formula  space group  case  method  calculated band gap [eV]  measured
alpha′-V₂NaO₅  -  -  HSE06+D3  1.61  optical gap = 0.9 eV (single crystal, 300 K, ellipsometry)
spinel In₂HgS₄  -  -  rev-vdW-DF2  0.31  band gap = 2.0 eV (spinel, 300 K, direct, optical)
tetragonal AuCsI₃ perovskite  I4/mmm, #139  lattice parameters and atomic positions from r2SCAN+rVV10  PBEsol+DMFT at 600 K, paramagnetic  0.50  band gap = 1.31 eV (mixed-valence double perovskite, direct)
A15 V₃Ge  Pm-3n, #223  -  revPBE+D3  0.00  band gap = 0 eV (A15, a metal, no gap)
zinc-blende GaN  F-43m  -  HSE06+D3  3.17  band gap = 3.23 eV (zincblende, 298 K)
Li2SiO3  Cmc21  on the r2SCAN structure  HISS  8.24  -
Magnéli phase Ti₄O₇  -  DFT+U geometry obtained with the r2SCAN functional  r2SCAN0  2.31  Ti4O7 (phase not stated): optical gap = 0.25 eV (low-temperature phase, approximate, optical absorption onset)
kesterite Cu2ZnGeS4  I-4  on the r2SCAN structure  HISS  2.45  band gap = 2.07 eV (300 K, optical transmission)